{"formula": "InLaRb₂O₄", "sg": "P2/m", "case": "lattice fixed to that of Rb₂LaYO₄", "xc": "WC", "calculated smallest direct gap [eV]": 1.836}
{"formula": "Sc₆TeO₄", "sg": "C2/m", "xc": "r2SCAN+rVV10", "E_form [eV per atom]": -2.37}
{"formula": "C₆H₂₂N₂O₆P₂", "sg": "P2₁/c", "xc": "TASK", "calculated band gap [eV]": 8.96}
{"formula": "C₁₂H₄F₄Cl₂O₂", "sg": "P1̄", "case": "2 GPa", "xc": "rVV10", "atomic volume [Å³/atom]": 11.0}
{"formula": "MgHgS2", "sg": "Pmc21", "xc": "DFT (PBEsol)", "atomic volume [Å³/atom]": 23.9}
{"formula": "NiCo₆Ru", "sg": "P4/mmm", "xc": "DFT (PBEsol)", "remark": "without LO-TO splitting", "top zone-centre optical mode [cm^-1]": 258}
{"formula": "Pb5Bi2OSe", "sg": "P4/mmm", "case": "on the lattice of Ba5Bi2OSe", "xc": "SG4", "calculated band gap [eV]": 0.00}
{"formula": "Ge2N2O", "sg": "Cmc21", "case": "+0.75% uniaxial strain along [100]", "xc": "DFT (PBEsol)", "atomic volume [Å³/atom]": 14.0, "measured": "unstrained Ge2N2O (Cmc21): volume = 13.68 Å³/atom (diffraction)"}
{"formula": "β-tungsten", "xc": "DFT (PBEsol)", "DOS within ~0.2 eV of EF [states/eV per atom]": 0.363, "G_Hill [GPa]": 143.3, "Young's modulus (Voigt–Reuss–Hill average) [GPa]": 373.6, "c11 [GPa]": 622.3, "c12 [GPa]": 165.2, "c44 [GPa]": 103.8, "measured": "W (Im-3m): Young's modulus = 415 GPa (293 K); W (bcc, Im-3m): shear modulus = 160 GPa (polycrystal)"}
{"formula": "nickel titanium", "sg": "P4/nmm", "xc": "PBEsol+DMFT", "calculated band gap [eV]": 0.00, "measured": "TiNi (austenite, Pm-3m): band gap = 0 eV (metallic, no gap)"}
{"formula": "Pb2Mg2SSe3", "sg": "P3m1", "xc": "HSE06 hybrid DFT", "theoretical density [g/cm3]": 4.896, "mean nearest-neighbor separation [Å]": 2.641, "lattice parameter a [Å]": 4.191, "c [Å]": 16.32, "mean distance d_avg of the 4 nearest atoms from the Mg site [Å]": 2.558}
{"formula": "CuAg₂PS₄", "sg": "Ama2", "xc": "MACE-MPA-0 (machine-learned potential)", "atomic volume [Å³/atom]": 20.5}
{"formula": "MnNaKCl₆", "sg": "P312", "xc": "MACE-MPA-0 (machine-learned potential)", "G_Hill [GPa]": 3.86, "Young's modulus (Voigt–Reuss–Hill average) [GPa]": 10.01, "c11 [GPa]": 17.76, "c12 [GPa]": 8.82, "c13 [GPa]": 3.90, "c33 [GPa]": 9.98}
{"formula": "SrWF6", "sg": "R-3m", "xc": "vdW-DF2", "atomic volume [Å³/atom]": 14.5}
{"formula": "P₄SiSe₈", "sg": "F4̄3m", "xc": "r2SCAN meta-GGA", "atomic volume [Å³/atom]": 23.7}
{"formula": "Cu2HgTiSeTe3", "sg": "Cm", "xc": "DFT (PBEsol)", "DOS within ~0.2 eV of EF [states/eV per atom]": 0.100}
{"formula": "AlPdLi₂", "sg": "F4̄3m", "xc": "AM05", "atomic volume [Å³/atom]": 13.8, "measured": "volume = 13.72 Å³/atom (diffraction)"}
{"formula": "Ga5C3N", "sg": "P63mc", "xc": "BEEF-vdW", "E_form [eV per atom]": 0.33}
{"formula": "okayamalite (Ca₂B₂SiO₇)", "case": "+1% [100] uniaxial strain", "xc": "GW (G₀W₀@PBEsol)", "calculated smallest direct gap [eV]": 8.395}
{"formula": "Zn₂Au₂Ba₃P₄", "sg": "P3̄m1", "case": "2 GPa", "xc": "DFT (PBEsol)", "atomic volume [Å³/atom]": 23.1}
{"formula": "GaIrCa₂O₆", "sg": "C2/m", "xc": "OFR2", "DOS within ~0.2 eV of EF [states/eV per atom]": 0.475, "spin polarisation in the vicinity of the Fermi level [%]": -56.08, "largest local spin magnetic moment μ_spin [μ_B]": 0.970}
{"formula": "BiIrSr₂O₆", "sg": "P1̄", "xc": "HSE06 hybrid DFT", "remark": "not the ground state; doubtful", "atomic volume [Å³/atom]": 14.3}
{"formula": "UCa₂P₂O₁₀", "sg": "C2/m", "xc": "LDA+U", "atomic volume [Å³/atom]": 12.2}
{"formula": "Rh₂CrGe", "sg": "I4/mmm", "xc": "rSCAN", "magnetization M [μ_B/atom]": 0.00}